{"formula": "In5P3As2", "sg": "R3m", "xc": "DFT-PBE", "ΔEf [eV/atom]": -0.23}
{"formula": "TaZrTi2N4", "sg": "C2/m", "xc": "DFT-r2SCAN", "ΔEf [eV/atom]": -1.70}
{"formula": "Li2CuCoO3", "sg": "P42/mnm", "xc": "PBE+U", "ΔEf [eV/atom]": -1.47}
{"formula": "InGaAlN3", "sg": "P3m1", "xc": "PET-MAD-S 1.6 (machine-learned potential)", "ΔEf [eV/atom]": -0.72}
{"formula": "TiSSe", "sg": "R3m, rhombohedral", "xc": "PBE+D3(BJ)", "ΔEf [eV/atom]": -1.14}
{"formula": "BaAgCrF6", "sg": "P-31c, trigonal", "xc": "PBE+U", "ΔEf [eV/atom]": -3.06}
{"formula": "Sc3Ta3Al2N2", "sg": "Amm2, orthorhombic", "xc": "DFT-PBE", "remark": "doubtful: it includes the strain energy of another functional's geometry", "ΔEf [eV/atom]": -0.77}
{"formula": "monoclinic ZrO2", "sg": "P21/c", "xc": "DFT (LDA)", "remark": "doubtful: it includes the strain energy of another functional's geometry", "ΔEf [eV/atom]": -3.84, "measured": "formation enthalpy -1101 kJ/mol (monoclinic)"}
{"formula": "Cu4AlGa3O8", "sg": "P-3m1, trigonal", "xc": "DFT-PBEsol", "ΔEf [eV/atom]": -1.59}
{"formula": "β-CuI", "sg": "P-3m1, trigonal", "xc": "PBE+D2", "ΔEf [eV/atom]": -0.32, "measured": "CuI (F-43m): formation enthalpy -16 kcal/mol"}
{"formula": "KBaHfNbO6", "sg": "F-43m, cubic", "xc": "DFT (LDA)", "remark": "doubtful: it includes the strain energy of another functional's geometry", "ΔEf [eV/atom]": -3.32}
{"formula": "PtNiCo3", "sg": "P3m1, trigonal", "xc": "DFT-PBEsol", "ΔEf [eV/atom]": 0.23}
{"formula": "HfZrN2F2", "sg": "P-4m2", "xc": "DFT-PBEsol", "ΔEf [eV/atom]": -2.40}
{"formula": "Hf2WSiO8", "sg": "I-4m2, tetragonal", "xc": "DFT-PBE", "ΔEf [eV/atom]": -2.74}
{"formula": "WMoTe4", "sg": "P-6m2, hexagonal", "xc": "rev-vdW-DF2", "ΔEf [eV/atom]": -0.15}
{"formula": "TiNbSe4", "sg": "R-3m", "xc": "DFT-PBEsol", "ΔEf [eV/atom]": -0.64}
{"formula": "Cu3IBr2", "sg": "P-3m1, trigonal", "xc": "DFT (LDA)", "ΔEf [eV/atom]": -0.26}
{"formula": "Cd2ZnTe3", "sg": "Cm, monoclinic", "case": "Cm configuration", "xc": "DFT-PBEsol", "ΔEf [eV/atom]": -0.38}
{"formula": "CuP2SbSe6", "sg": "C2, monoclinic", "xc": "r²SCAN+D3(BJ)", "ΔEf [eV/atom]": -0.16}
{"formula": "PbTi2SnO6", "sg": "P4/mmm, tetragonal", "xc": "DFT (LDA)", "remark": "doubtful: it includes the strain energy of another functional's geometry", "ΔEf [eV/atom]": -2.62}
{"formula": "Li2IrReO6", "sg": "R3, rhombohedral", "xc": "DFT (LDA)", "remark": "doubtful: it includes the strain energy of another functional's geometry", "ΔEf [eV/atom]": -1.94}
{"formula": "InGa4ScN6", "sg": "Cm, monoclinic", "xc": "revPBE", "remark": "doubtful: it includes the strain energy of another functional's geometry", "ΔEf [eV/atom]": -0.52}
{"formula": "AuO2", "sg": "Fd-3m, cubic", "xc": "vdW-DF2", "ΔEf [eV/atom]": 0.23}
{"formula": "CaMnO3", "sg": "P6_3/mmc, hexagonal", "xc": "DFT (LDA)", "remark": "not the ground state", "ΔEf [eV/atom]": -2.56, "measured": "CaMnO3 (Pnma): formation enthalpy -1238 kJ/mol, or -2.566 eV/atom (powder)"}
{"formula": "PtAs2O6", "sg": "P-31m", "xc": "WC", "ΔEf [eV/atom]": -0.83}
{"formula": "InGaTe3", "sg": "P63/mmc", "xc": "MACE-MPA-0 (machine-learned potential)", "ΔEf [eV/atom]": -0.14}
{"formula": "In4Se3S", "sg": "P3m1", "xc": "PBE+D3(BJ)", "ΔEf [eV/atom]": -0.50}
{"formula": "Ta3NbO10", "sg": "Pm, monoclinic", "xc": "DFT-PBE", "ΔEf [eV/atom]": -2.81}
{"formula": "Co3Al", "sg": "P-3m1", "xc": "DFT-r2SCAN", "remark": "not the ground state; doubtful: it includes the strain energy of another functional's geometry", "ΔEf [eV/atom]": -0.06}
{"formula": "Fe2PtPd", "sg": "Pmm2, orthorhombic", "xc": "DFT-PBEsol", "ΔEf [eV/atom]": -0.11}
{"formula": "WPtSi", "sg": "Amm2, orthorhombic", "xc": "DFT-r2SCAN", "remark": "doubtful: it includes the strain energy of another functional's geometry", "ΔEf [eV/atom]": 0.04}
{"formula": "ZnSnO3", "sg": "Pnma, orthorhombic", "xc": "DFT-PBEsol", "ΔEf [eV/atom]": -1.57}